Simulation summary

According to r²SCAN+rVV10, tetragonal BiThN [P4/nmm] has a crystallographic density D_x of 10.29 g/cm³, an energy relative to competing phases of 71 meV per atom, a crystal binding energy relative to isolated atoms of 5.96 eV per atom and a total density of states (TDOS) at E_F of 0.20 per eV per atom.
According to r2SCAN meta-GGA, tetragonal zircon BiVO4 [I41/amd] has an electron density-of-states effective mass of 6.37 m₀, a lightest principal electron mass of 0.56 m₀, a m*_e along the heaviest axis of 5.88 m₀, an energy separation to the next conduction band at the CBM of 0.82 eV, a m*_DOS,h of 1.68 m₀ and a minimum eigenvalue of the hole effective-mass tensor of 0.42 m₀.
According to time-dependent LDA, hexagonal Zr5Ir3N [P63/mcm] has a main peak position of the TDDFT energy-loss function of 21.3 eV.
According to r²SCAN+rVV10, rhombohedral B4SeS3 [R-3m] has an effective hole mass m_h* along the direction of largest mass of 1.61 m₀, an energy separation to the next band at the valence band maximum of 1.50 eV, a smallest splitting between the lowest and next conduction bands near the conduction band minimum of 0.11 eV, a minimum VB1–VB2 splitting over states near the VBM of 1.40 eV and a limited conduction-band density-of-states mass of 2.20 m₀.
According to r2SCAN meta-GGA, monoclinic PtSnO4 [P2/m] has a heat of formation of -1.22 eV per atom.
According to r2SCAN meta-GGA, orthorhombic MgHg2 [Fddd] has a net spin moment of 0.00 μB per atom.
At the r2SCAN meta-GGA level, orthorhombic PtCuB [Fdd2] shows an atomic volume of 12.1 Å^3/atom.
Measurements on YTaO4 (P2/c) find an optical gap of 5.1 eV (at an unstated temperature, from absorption and luminescence, on a powder). According to HSE06 hybrid DFT, M'-yttrium tantalate has a calculated bandgap energy of 5.70 eV.
According to r2SCAN meta-GGA, tetragonal Mn2ZnAs2 [P42/nmc] has an electron density-of-states effective mass of 4.19 m₀, a lightest principal electron mass of 1.07 m₀, a m*_e along the heaviest axis of 1.54 m₀, an energy separation to the next conduction band at the CBM of 0.57 eV, a m*_DOS,h of 2.72 m₀ and a minimum eigenvalue of the hole effective-mass tensor of 0.93 m₀.
According to r2SCAN meta-GGA, Hg(ClO2)Br [P1] has a net spin moment of 0.00 μB per atom.
At the r²SCAN+rVV10 level, triclinic BaZnAlI7 [P1] shows a heat of formation of -1.09 eV per atom.
At the DFT (PBEsol) level, tetragonal Ra2IrH4 [I4/mmm] shows a phonon-limited resistivity along the most conductive direction at 300 K, including spin-orbit coupling of 12.21 μΩ cm, a resistivity anisotropy ρ_max/ρ_min with SOC of 6.27, an electrical resistivity due to phonon scattering at 77 K in the Ziman approximation, with spin-orbit interaction of 3.43 μΩ cm, a relative temperature coefficient of the electron-phonon resistivity, d(ln ρ)/dT, at 300 K with spin-orbit coupling (SOC) of 0.383 % per K, a Drude scattering time τ at 300 K (with SOC) of 27.0 fs and a PBEsol+SOC intraband plasma frequency of 3.27 eV.
According to r²SCAN+D4, orthorhombic Zn3Te2I2 [Pmc21] has an atomic volume of 32.2 Å^3/atom.
At the r2SCAN meta-GGA level, tetragonal LiPdH2 [P4/mmm] shows a r2SCAN resistivity of a square wire of width 8 nm at 300 K of 10.4 μΩ cm.
According to DFT (PBE), tetragonal CaPt4Cd4 [I4/mmm] has an atomic volume of 18.6 Å^3/atom.
According to r2SCAN meta-GGA, orthorhombic AcGe [Cmcm] has a net spin moment of 0.24 μB per atom.
According to r2SCAN meta-GGA, rhombohedral Li5Pb2 [R-3m] has a current spin polarization P (majority minus minority) of 0.0 %, an ω_p,min over all directions of 4.27 eV, a largest plasma energy ħω_p along any direction of 4.33 eV, a ρλ of 24.5 10⁻¹⁶ Ω m², a (ρλ)_min (best transport axis) of 23.8 10⁻¹⁶ Ω m² and a highest ρλ among the transport axes of 24.9 10⁻¹⁶ Ω m².
At the HSE06 hybrid DFT level, rhombohedral SrSnN2 [R-3m] shows a calculated minimum direct energy gap of 2.29 eV and a crystallographic density D_x of 6.83 g/cm³.
At the anisotropic Eliashberg theory in PBEsol level, Nb3GaB4 [P-6m2] shows an anisotropic Eliashberg T_c of 0.3 K.
According to r2SCAN meta-GGA, trigonal Cs2LaAcO4 [P-3m1] has a crystallographic density D_x of 6.57 g/cm³, an energy relative to competing phases of 7 meV per atom and a crystal binding energy relative to isolated atoms of 5.28 eV per atom.
At the phonons alone in r²SCAN, at 300 K level, Ti3Au2C2 [R-3m] shows an electron mean free path λ at 300 K (r2SCAN) of 6.6 nm.
At the G₀W₀@r²SCAN level, hexagonal NaSrP [P-62m] shows a calculated difference between the direct and fundamental G0W0 band gaps without excitonic effects of 0.00 eV.
At the DFT (PBEsol) level, rhombohedral Rh3PbBiS2 [R-3m] shows a current spin polarization P (majority minus minority) of 0.0 % and a plasma frequency anisotropy ω_p,mid/ω_p,min of 1.1.
At the r²SCAN+rVV10 level, Na5MgSnSb [R3m] shows a heat of formation of -0.39 eV per atom.